Calculated properties

Compound, Space group, Theory, Result, measured
tetragonal CuAl₃P₂Se₂, P4̄m2, HSE06, calculated band gap 1.9 eV, -
Rb4AgAuBi2, C2/m, r2SCAN+rVV10, calculated lowest direct energy gap with spin–orbit effects 1.23 eV, -
tetragonal Ac₃Ta₂O₂N₅, I4/mmm, r2SCAN, ΔH_f -2.1 eV/atom, -
C10H11N3O5, P-1, r2SCAN+rVV10 shifted to the HSE06 gap, RI (long-wavelength limit) 1.75; high-frequency dielectric constant 3.08; refractive index at a wavelength of 589 nm 1.81; double refraction at long wavelengths 0.370; optical anisotropy Δn (589 nm) 0.438; Abbe's number 18, -
La4In5S13, Pbam, r2SCAN, mean atomic volume 24 Å³/atom, volume 23.38 Å³/atom (diffraction)
rock-salt chromium nitride, -, r2SCAN, K/μ 1.38; longitudinal wave velocity 9.23 km s⁻¹; transverse sound velocity 5.60 km s⁻¹; average sound speed v_avg 6.19 km s⁻¹; Debye temperature 890 K; theoretical minimum κ_L 2.7 W m-1 K-1, -
monoclinic RbIn₃S₅, P2/m, r2SCAN + SOC, magnitude of the valence-band spin splitting 0.00 meV; k-linear spin-splitting coefficient of the valence band 0.00 eV Å; spin splitting Δ_CB 0.00 meV; conduction band spin splitting parameter α_c 0.00 eV Å, -
triclinic MgGaAlTe₃Se, P1, r2SCAN+rVV10, energy above the hull (EAH) 27 meV per atom; cohesive energy per atom 3.41 eV/atom; D_calc 4.57 g/cm^3; formation enthalpy with spin-orbit coupling -0.715 eV/atom, -
monoclinic CaAg₂SnF₈, P2/m, r2SCAN, modulus of rigidity 15.9 GPa; Young's modulus 41.4 GPa; Poisson's ratio σ 0.30; D_calc 5.05 g/cm^3; modulus of hydrostatic compression 19.8 GPa; A^U 4.8, -
orthorhombic Zr₅Co₂Bi₂, Cmce, r2SCAN, 4d-projected local density of states at the Fermi level per eV per zirconium atom 0.80; 3d-projected local density of states at the Fermi level per eV per cobalt atom 0.51; 6s-projected local density of states at the Fermi level per eV per bismuth atom 0.017; 6p-projected local density of states at the Fermi level per eV per bismuth atom 0.30, -
rhombohedral YScBiTe, R3m, r2SCAN+rVV10, μ_Y 0.22 μB; μ_Sc 0.10 μB, -
trigonal HfTa₃V₈, P3m1, r2SCAN, ΔH_f -0.1 eV/atom, -
RbLuBeS3, Cmcm, r2SCAN, r2SCAN band gap without spin-orbit coupling 3.02 eV, -
rhombohedral MgIr₄Ga₃, R3̄m, r2SCAN, ΔH_f -0.5 eV/atom, -
tetragonal Ti₂TaIr, P4₂/mmc, r2SCAN, mean Bader charge on titanium atoms 1.07 e; mean Bader charge on tantalum atoms 0.54 e; mean Bader charge on iridium atoms -2.68 e, -
Y4PdO7, P-1, r2SCAN, energy above the hull (EAH) 20 meV per atom; cohesive energy per atom 6.68 eV/atom; D_calc 5.95 g/cm^3, -